DFT results

As measured, HgTe (F-43m) has a band gap of 0 eV (a semimetal, at an unstated temperature).
Q: What does GW (G₀W₀@PBE) give for HgTe (mercuric telluride) (P3$_{2}$21)?
A: The calculated bandgap energy is 0.75 eV.

Q: What does DFT (PBEsol) give for HfTi$_{2}$N$_{3}$ (C2/m) ((001)-plane biaxial strain: +1.5%)?
A: The largest Ti–ligand distance in the first coordination shell is 2.271 Å and the strain perpendicular to the (001) plane is -0.952 %.

Q: What does AM05 give for Cs$_{2}$SrV$_{4}$O$_{12}$ (P4/mmm) (uniaxial [001] strain of -1.5%)?
A: The calculated E$_{g}$ (direct) is 2.615 eV.

Q: What does DFT (PBEsol) give for hexagonal tantalum disilicide (uniaxial [1$\bar{1}$00] strain of +1.5%)?
A: The electronic DOS in a window of about ±0.2 eV centered on the Fermi energy is 0.359 states/eV per atom, the E$_{strained}$ − E$_{unstrained}$ is 3.464 meV per atom and the longitudinal stress in uniaxial tension (+) or compression (−) is 5.118 GPa.

Q: What does r2SCAN meta-GGA give for diamond-cubic germanium?
A: The calculated bandgap energy is 0.37 eV.

Task: estimate the DFT (PBE) result for a sheet of NbSnSe$_{4}$ (remark: doubtful).
Answer: electronic DOS in a window of about ±0.2 eV centered on the Fermi energy 0.442 states/eV per atom

Task: estimate the PBEsol0 result for BaLaBiI8 (C2).
Answer: calculated bandgap energy 2.48 eV

Q: What does DFT (PBEsol) give for Cu$_{2}$AlGaO$_{4}$ (Imm2) ((001)-plane biaxial strain: -0.5%) (remark: doubtful)?
A: The m$_{h}$* (harmonic average over directions) is 2.243 mₑ.

Task: estimate the DFT (PBE) result for Pb$_{2}$ZrTiO$_{6}$ (lead zirconate titanate 50/50) (P4mm) ((100)-plane biaxial strain: -3.6%).
Answer: density 7.906 g/cm^3, average nearest-neighbor distance ⟨d$_{NN}$⟩ 2.065 Å, min. Pb–1NN distance 2.479 Å, largest Pb–ligand distance in the first coordination shell 2.557 Å and strain perpendicular to the (100) plane 2.873 %

Task: estimate the PBE0@PBE result for In$_{4}$TeSe$_{2}$S (P3m1).
Answer: calculated bandgap energy 1.57 eV

Q: What does PBE+U give for MnGaF$_{5}$ (Cmcm)?
A: The calculated k-mesh bandgap (can be wider than the actual bandgap, values under 0.1 eV given as 0) is 3.50 eV.

Task: estimate the GW (G₀W₀@PBE) result for HfSnO4 (P-3m1).
Answer: calculated bandgap energy 3.74 eV

Task: estimate the PW91 result for a sheet of MoSSe (with the lattice vectors of GeSSe) (remark: without LO-TO splitting).
Answer: highest optical phonon frequency at Γ 306 cm⁻¹

Task: estimate the DFT-LDA result for FeSbS$_{4}$ (Cm) (+2.25% shear, axes [010] and [001]).
Answer: magnetic moment 0.00 μB per atom

Measurements on BN (F-43m) find a volume of 5.91 Å³/atom (diffraction).
Q: What does GFN1-xTB (tight binding) give for BN (boron nitride) (Fm$\bar{3}$m)?
A: The mean atomic volume is 5.5 Å³ per atom.

Task: estimate the DFT (PBEsol) result for Sn$_{2}$GeSiO$_{8}$ (C2/m).
Answer: electron effective mass m* 0.19 mₑ